{"formula": "iridium trisilicide (IrSi3)", "sg": "P6_3mc, hexagonal", "expt.": "a = 4.35, c = 6.63 Å (hexagonal)", "xc": "OFR2", "lattice constant a [Å]": 4.734, "lattice constant c [Å]": 6.358}
{"formula": "orthorhombic GeS2", "sg": "Fdd2", "expt.": "a = 11.66, b = 22.34, c = 6.86 Å (diffraction, on the paper's own axes)", "xc": "optB86b-vdW", "lattice constant a [Å]": 11.814, "lattice constant b [Å]": 22.589, "lattice constant c [Å]": 6.845}
{"formula": "C15 HfMo2", "expt.": "a = 7.56 Å (C15 Cu2Mg type)", "xc": "vdW-DF-cx", "lattice constant a [Å]": 7.498}
{"formula": "silver metaantimonate (AgSbO3)", "sg": "Fd-3m, cubic", "expt.": "a = 10.32 Å (pyrochlore type, X-ray powder diffraction)", "xc": "MS2", "lattice constant a [Å]": 10.311}
{"formula": "CoTiO3", "sg": "R-3", "expt.": "a = 5.066, c = 13.918 Å (ilmenite type, 298 K, X-ray diffraction)", "xc": "PBE+D3", "remark": "D3 may have made this false", "lattice constant a [Å]": 5.033, "lattice constant c [Å]": 13.873}
{"formula": "LiYbW2O8", "sg": "P2/c, monoclinic", "xc": "r²SCAN+D3", "lattice constant a [Å]": 4.954, "lattice constant b [Å]": 5.816, "lattice constant c [Å]": 10.795, "cell angle β [degrees]": 114.58}
{"formula": "Sr2SnSe5", "sg": "P2_12_12, orthorhombic", "expt.": "a = 12.057, b = 16.583, c = 8.639 Å (293 K, diffraction, on the paper's own axes)", "xc": "PBEsol", "lattice constant a [Å]": 12.041, "lattice constant c [Å]": 8.531}
{"formula": "Heusler Ru2MnGe", "expt.": "a = 5.985 Å (powder)", "xc": "LAK", "lattice constant a [Å]": 6.061}
{"formula": "neodymium zirconium oxide (Nd2Zr2O7)", "sg": "Fd-3m, cubic", "expt.": "a = 10.648 Å (pyrochlore)", "xc": "r2SCAN", "lattice constant a [Å]": 10.709}
{"formula": "half-Heusler YNiSb", "expt.": "a = 6.312 Å (diffraction)", "xc": "MS2", "lattice constant a [Å]": 6.299}
{"formula": "chalcopyrite AgFeSe2", "xc": "PBE0", "lattice constant a [Å]": 5.967, "lattice constant c [Å]": 11.063}
{"formula": "tetradymite-type Sb2Te2Se", "expt.": "a = 4.178, c = 29.896 Å (rhombohedral tetradymite, 300 K, hexagonal setting, powder XRD)", "xc": "vdW-DF2", "lattice constant a [Å]": 4.414, "lattice constant c [Å]": 32.070}
{"formula": "Ni2ZrAl", "sg": "Fm-3m", "expt.": "a = 6.12 Å", "xc": "HSE06", "lattice constant a [Å]": 6.083}
{"formula": "clinopyroxene calcium magnesium disilicate", "expt.": "a = 9.752, b = 8.926, c = 5.248 Å (powder XRD, on the paper's own axes)", "xc": "revPBE+D3", "lattice constant a [Å]": 9.772, "lattice constant b [Å]": 8.908, "lattice constant c [Å]": 5.263, "cell angle β [degrees]": 105.64}
{"formula": "Ir3Ge7-type trimolybdenum heptaantimonide", "expt.": "a = 9.569 Å (Guinier X-ray powder diffraction)", "xc": "PBE0", "lattice constant a [Å]": 9.541}
{"formula": "alpha-trimagnesium dibismuthide", "expt.": "a = 4.675, c = 7.416 Å (α (low-temperature), La2O3 type)", "xc": "PBEsol", "lattice constant a [Å]": 4.660, "lattice constant c [Å]": 7.339}
{"formula": "Eu3In2P4", "sg": "Pnnm, orthorhombic", "expt.": "a = 6.699, b = 16.097, c = 4.271 Å (90 K, diffraction, on the paper's own axes)", "xc": "HSE06+D3", "lattice constant a [Å]": 6.536, "lattice constant b [Å]": 15.863, "lattice constant c [Å]": 4.232}
{"formula": "potassium wolframate (K2WO4)", "sg": "C2/m, monoclinic", "expt.": "a = 12.39, b = 6.105, c = 7.56 Å (crystal structure determination, on the paper's own axes)", "xc": "PBE+U", "lattice constant a [Å]": 12.566, "lattice constant b [Å]": 6.277, "lattice constant c [Å]": 7.683, "cell angle β [degrees]": 116.27}
{"formula": "LuNi", "sg": "Pnma, orthorhombic", "xc": "r²SCAN+D3", "lattice constant a [Å]": 6.856, "lattice constant b [Å]": 4.001, "lattice constant c [Å]": 5.275}
{"formula": "hexagonal lanthanum(III) bromide", "expt.": "a = 7.97, c = 4.51 Å (Y(OH)3 type)", "xc": "RPBE", "remark": "it relaxed far from the starting structure", "lattice constant a [Å]": 11.997, "lattice constant c [Å]": 4.077}
{"formula": "cadmium tetraphosphide (CdP4)", "sg": "P2_1/c, monoclinic", "expt.": "a = 5.27, b = 5.19, c = 7.66 Å (X-ray diffraction, on the paper's own axes)", "xc": "BEEF-vdW", "lattice constant a [Å]": 5.360, "lattice constant b [Å]": 5.218, "lattice constant c [Å]": 7.732, "cell angle β [degrees]": 99.37}
{"formula": "alpha-germanium monotelluride", "sg": "R3m, rhombohedral", "expt.": "a = 4.164, c = 10.69 Å (rhombohedral, 298 K, hexagonal axes)", "xc": "RPBE", "lattice constant a [Å]": 4.259, "lattice constant c [Å]": 11.357}
{"formula": "beta-cadmium tellurite", "expt.": "a = 7.458, b = 14.522, c = 11.046 Å (293 K, diffraction, on the paper's own axes)", "xc": "r²SCANh", "lattice constant a [Å]": 7.487, "lattice constant b [Å]": 14.534, "lattice constant c [Å]": 11.054}
{"formula": "B2 nickel monoaluminide", "expt.": "a = 2.887 Å (298 K)", "xc": "vdW-DF-cx", "lattice constant a [Å]": 2.870}
{"formula": "Zn2PN3", "sg": "Cmc2_1, orthorhombic", "expt.": "a = 9.418, b = 5.44, c = 4.948 Å (powder X-ray diffraction, on the paper's own axes)", "xc": "revPBE", "lattice constant a [Å]": 9.471, "lattice constant b [Å]": 5.537, "lattice constant c [Å]": 5.012}
{"formula": "gamma'-MoC", "sg": "P63/mmc", "expt.": "a = 2.932, c = 10.97 Å (γ', TiP type, probably stabilised by oxygen or other impurities)", "xc": "BEEF-vdW", "lattice constant a [Å]": 3.016, "lattice constant c [Å]": 10.699}
{"formula": "indium trichloride (InCl3)", "sg": "C2/m, monoclinic", "expt.": "a = 6.415, b = 11.09, c = 6.292 Å (229.99 K, X-ray diffraction, on the paper's own axes)", "xc": "PBEsol", "lattice constant a [Å]": 6.453, "lattice constant b [Å]": 11.171, "lattice constant c [Å]": 6.690, "cell angle β [degrees]": 107.72}
{"formula": "BaCuTeF", "sg": "P4/nmm, tetragonal", "expt.": "a = 4.43, c = 9.371 Å (cell quoted from ICSD entry 245624)", "xc": "vdW-DF-cx", "lattice constant a [Å]": 4.396, "lattice constant c [Å]": 9.215}
{"formula": "ZrIr", "sg": "Pm-3m", "expt.": "a = 3.318 Å (B2)", "xc": "revPBE+D3", "lattice constant a [Å]": 3.256}
{"formula": "Nd10OSe14", "sg": "I4_1/acd, tetragonal", "expt.": "a = 15.598, c = 20.629 Å (293 K, diffraction)", "xc": "RPBE", "lattice constant a [Å]": 15.932, "lattice constant c [Å]": 21.056}
{"formula": "CsErZnSe3", "sg": "Cmcm, orthorhombic", "expt.": "a = 4.117, b = 15.816, c = 10.857 Å (153 K, diffraction, on the paper's own axes)", "xc": "revPBE+D3", "lattice constant a [Å]": 4.068, "lattice constant b [Å]": 15.890, "lattice constant c [Å]": 10.743}
{"formula": "RbTbSe2", "sg": "R-3m, rhombohedral", "expt.": "a = 4.22, c = 23.631 Å (153 K, diffraction)", "xc": "PBE0", "lattice constant a [Å]": 4.234, "lattice constant c [Å]": 23.852}